Simulation summary

ScInN2 [Cm], -1.5% uniaxial strain along [010] by GGA-PBE => maximum distance from In to its first-shell neighbors 2.374 angstrom, mean lateral strain ε_lat 0.354 %
ordered Hf0.5Zr0.5Si2 [Amm2] by MACE-MPA-0 (machine-learned potential) => B0 145 GPa
D022 TaGa3, (001) biaxial strain, ε = +1% by GGA-PBEsol => lattice strain perpendicular to the (001) planes -0.518 %
Al3PAsBi [Imm2] by MACE-MPA-0 (machine-learned potential) => E_form -0.28 eV/atom
ZrTiS4 [P-4m2] by rSCAN => hole eff. mass (directional harmonic avg.) 0.344 mₑ
BaSr2Ti3O9 [Cmmm], (001) biaxial strain, ε = +1% by GGA-PBEsol => theoretical minimum direct band gap 2.001 eV
cubic SrZrO3 [Pm-3m] by GGA-PBE => B0 154 GPa; vs lab value: SrZrO3 (Pnma): bulk modulus 157 GPa (powder, quoted from McKnight et al. and Knight and Bull)
antiperovskite La3AlN by GGA-PBEsol => N(E) within ~0.2 eV of EF 0.522 states/eV per atom, G_VRH 45.39 GPa, VRH Young's modulus 112.5 GPa, elastic modulus C11 146.5 GPa, elastic modulus C12 34.39 GPa, elastic modulus C44 39.39 GPa
AgTe [F-43m] by GGA-PBE => E_form 0.06 eV/atom
L12 FePd3 by AM05 => N(E) within ~0.2 eV of EF 0.870 states/eV per atom, avg. Fermi velocity vF 2.776 10⁵ m/s, spin polarisation near the Fermi level -48.36 %, largest on-site spin moment 3.340 μ_B; vs lab value: ordered moment 3 μB (for Fe, neutron diffraction)
Ga2NP [P3m1], P = 5 GPa by PBE+D3(BJ) => N(E) within ~0.2 eV of EF 0.077 states/eV per atom
GeSe, ultrathin sheet, both in-plane lattice constants changed by -3% by HSE => theoretical bandgap 1.02 eV
PbSe, ultrathin sheet by GGA-PBE => theoretical bandgap 1.90 eV
Mn2As [P4/nmm], under uniaxial strain of +1.2% in the [110] direction by GGA-PBEsol => lattice parameter along the a axis 3.566 angstrom, c lattice constant 6.221 angstrom, ρ 7.758 g cm⁻³, average nearest-neighbor distance 2.406 angstrom, smallest first-neighbour distance of manganese 2.400 angstrom, maximum distance from Mn to its first-shell neighbors 3.138 angstrom; vs lab value: unstrained Mn2As (tetragonal Cu2Sb-type, P4/nmm): a = 3.78, c = 6.28 Å
GeSi5 [I-4m2], P = 4 GPa by GFN1-xTB (tight binding) (remark: without LO-TO splitting) => highest-frequency Γ mode without LO–TO splitting 475 cm^-1
YAlN2 [P4/mmm] by PET-MAD-S 1.6 (machine-learned potential) (remark: without LO-TO splitting) => highest-frequency Γ mode without LO–TO splitting 617 cm^-1